Simulation summary

Within r²SCAN, In2Hf2N in R-3m, no. 166 (lattice fixed to that of Ti2In2N) is found to have a density of states within about 0.2 eV of the Fermi energy of 0.348 states/eV per atom, a directionally averaged bare plasma frequency of 4.972 eV, an intraband plasma frequency ωp (E ∥ ab) of 5.396 eV, an intraband plasma frequency ωp (E ∥ c) of 3.991 eV, a ρ0λ averaged over transport directions of 14.38 10⁻¹⁶ Ω m² and an in-plane ρ0 × λ (⊥ c) of 13.22 10⁻¹⁶ Ω m².
Within r2SCAN+rVV10, Ti6O in P-31m (+1.2% uniaxial strain along [0001]) is found to have a density of states within about 0.2 eV of the Fermi energy of 0.698 states/eV per atom, an energy difference ΔE with respect to the unstrained lattice of 1.759 meV/atom and a uniaxial tensile stress (negative in compression) of 2.973 GPa.
MoRbSeO6 in P312, no. 149 was studied in OFR2, where its density of states within about 0.2 eV of the Fermi energy equals 0.194 states/eV per atom.
Cu3AuPd2 in P4/mmm, no. 123 was studied in PBEsol, where its density of states within about 0.2 eV of the Fermi energy equals 0.279 states/eV per atom, its directionally averaged bare plasma frequency equals 5.792 eV, its intraband plasma frequency ωp (E ∥ ab) equals 5.830 eV, its intraband plasma frequency ωp (E ∥ c) equals 5.716 eV, its ρ0λ averaged over transport directions equals 12.28 10⁻¹⁶ Ω m² and its in-plane ρ0 × λ (⊥ c) equals 11.63 10⁻¹⁶ Ω m².
Within r²SCAN, V2HfTiN4 in P3m1, no. 156 is found to have a density of states within about 0.2 eV of the Fermi energy of 0.544 states/eV per atom.
vanadium diphosphide in C2/m, no. 12 (under uniaxial strain of +0.8% in the [001] direction) was studied in HSE06, where its density of states within about 0.2 eV of the Fermi energy equals 0.058 states/eV per atom, its energy difference ΔE with respect to the unstrained lattice equals 0.944 meV/atom and its uniaxial tensile stress (negative in compression) equals 2.848 GPa.
Al5PtTaTi in Pmm2, no. 25 was studied in WC, where its density of states within about 0.2 eV of the Fermi energy equals 0.497 states/eV per atom.
GaNi4Ti in Cmmm, no. 65 was studied in r²SCAN, where its density of states within about 0.2 eV of the Fermi energy equals 0.751 states/eV per atom, its directionally averaged bare plasma frequency equals 4.385 eV and its ρ0λ averaged over transport directions equals 9.300 10⁻¹⁶ Ω m².
NbBTe in R-3m, no. 166 was studied in r2SCAN+D3(BJ), where its density of states within about 0.2 eV of the Fermi energy equals 0.176 states/eV per atom.
3R-tantalum diselenide in R3m, no. 160 ([1-100]–[11-20] shear strain: +4.5%) was studied in rVV10, where its density of states within about 0.2 eV of the Fermi energy equals 0.836 states/eV per atom, its average Fermi velocity equals 2.527 10⁵ m/s, its energy difference ΔE with respect to the unstrained lattice equals 7.232 meV/atom and its shear component of the stress tensor equals 2.203 GPa.
CoSc2 in I4/mcm, no. 140 was studied in HSE06, where its density of states within about 0.2 eV of the Fermi energy equals 0.830 states/eV per atom.
Within PBEsol, Ni3Nb2Mg in P4/mmm, no. 123 (under biaxial strain of -0.8% in the (001) plane) is found to have a density of states within about 0.2 eV of the Fermi energy of 0.668 states/eV per atom, an energy difference ΔE with respect to the unstrained lattice of 1.171 meV/atom and a ⟨σ∥⟩ (tension positive) of -1.877 GPa.
RuNbZr in I4mm, no. 107 was studied in HISS, where its density of states within about 0.2 eV of the Fermi energy equals 0.273 states/eV per atom, its average Fermi velocity equals 7.760 10⁵ m/s, its arithmetic mean of the Voigt and Reuss shear moduli equals 111.0 GPa, its VRH Young's modulus equals 281.3 GPa, its C11 equals 392.3 GPa and its C12 equals 98.01 GPa.
Al3Pt in Cmcm, no. 63 was studied in HSE06, where its density of states within about 0.2 eV of the Fermi energy equals 0.191 states/eV per atom.
Within HSEsol, Ga3NPSb in P3m1, no. 156 (at 8 GPa) (remark: doubtful) is found to have a density of states within about 0.2 eV of the Fermi energy of 0.086 states/eV per atom.
Within LDA (VWN), InPd7 in I4/mmm, no. 139 is found to have a density of states within about 0.2 eV of the Fermi energy of 1.303 states/eV per atom.
Ti2AlN in P63/mmc (+1% biaxial strain in the (0001) plane, other dimensions held) was studied in LDA, where its density of states within about 0.2 eV of the Fermi energy equals 0.479 states/eV per atom.
Within SCAN, Co2LuGe2 in I4/mmm, no. 139 (under uniaxial strain of +3% in the [001] direction) is found to have a density of states within about 0.2 eV of the Fermi energy of 0.363 states/eV per atom.
Within HSEsol, ZnIrSr in P-6m2, no. 187 is found to have a density of states within about 0.2 eV of the Fermi energy of 0.283 states/eV per atom and an average Fermi velocity of 8.212 10⁵ m/s.
Within SCAN, CaGeO in P4/nmm, no. 129 (lattice fixed to that of CaGeN) is found to have a density of states within about 0.2 eV of the Fermi energy of 0.248 states/eV per atom.
Within PBEsol+SOC, MnFe2CuN in P4/mmm is found to have a density of states within about 0.2 eV of the Fermi energy of 0.978 states/eV per atom, a maximum local spin moment of 3.096 μB and a largest orbital moment magnitude on any atom of 0.046 μB.
AuNb2Ti3 in P4/mmm, no. 123 was studied in LDA (VWN), where its density of states within about 0.2 eV of the Fermi energy equals 1.334 states/eV per atom.
Within r²SCAN, GaMg2 in P-62m, no. 189 is found to have a density of states within about 0.2 eV of the Fermi energy of 0.269 states/eV per atom.
FeC2N2S2 in C2/m, no. 12 (under uniaxial strain of +0.75% in the [100] direction) was studied in LDA (remark: not the ground state), where its density of states within about 0.2 eV of the Fermi energy equals 0.637 states/eV per atom, its electron spin polarization in an energy window around EF equals -78.91 % and its maximum local spin moment equals 3.347 μB. When unstrained FeC2N2S2 (C2/m) is measured, the ordered moment is 4.95 μB (for Fe, 10 K, neutron powder diffraction).
AuZr in P4/nmm, no. 129 was studied in AM05, where its density of states within about 0.2 eV of the Fermi energy equals 0.540 states/eV per atom and its average Fermi velocity equals 4.693 10⁵ m/s.
Within PBEsol, Hf2GeSb3 in P-4m2, no. 115 is found to have a density of states within about 0.2 eV of the Fermi energy of 0.355 states/eV per atom, a directionally averaged bare plasma frequency of 3.578 eV, an intraband plasma frequency ωp (E ∥ ab) of 4.092 eV, a ρ0λ averaged over transport directions of 24.28 10⁻¹⁶ Ω m² and an in-plane ρ0 × λ (⊥ c) of 19.34 10⁻¹⁶ Ω m².
Within r2SCAN+D3(BJ), AsP in P-3m1, no. 164 is found to have a density of states within about 0.2 eV of the Fermi energy of 0.110 states/eV per atom.
Ga2Ni2Ba in I4/mmm, no. 139 was studied in HSEsol, where its density of states within about 0.2 eV of the Fermi energy equals 0.481 states/eV per atom.
Within optB88-vdW, 1T-silicon ditelluride (uniaxial ε_[11-20] = +2%, ε⊥ = 0) (remark: doubtful) is found to have a density of states within about 0.2 eV of the Fermi energy of 0.504 states/eV per atom.
Within r2SCAN+SOC, AlAg2Au2 in I4/mmm, no. 139 is found to have a density of states within about 0.2 eV of the Fermi energy of 0.253 states/eV per atom.
Within HSE06, CuCdY2 in P4/mmm, no. 123 is found to have a density of states within about 0.2 eV of the Fermi energy of 0.538 states/eV per atom, an average Fermi velocity of 3.760 10⁵ m/s, an arithmetic mean of the Voigt and Reuss shear moduli of 32.58 GPa, a VRH Young's modulus of 83.09 GPa, a C11 of 110.3 GPa and a C12 of 26.18 GPa.
Within revTPSS, Ni3Au2Bi in P-6m2 is found to have a density of states within about 0.2 eV of the Fermi energy of 0.868 states/eV per atom.